We ran DFT-r2SCAN on Ta2AuAl3 (P63/mmc) and found that its volume is 16 Å³ per atom.

We ran DFT-r2SCAN on Hf3WN4 (Pm-3m) and found that its volume is 11 Å³ per atom.

We ran DFT-r2SCAN on ferroelectric LiTaO3 (R3c) and found that its volume is 11 Å³ per atom. As measured, it has a volume of 10.57 Å³/atom (293 K, diffraction).

We ran DFT-r2SCAN on Mg8ZnN6 (Fmmm) and found that its volume is 16 Å³ per atom.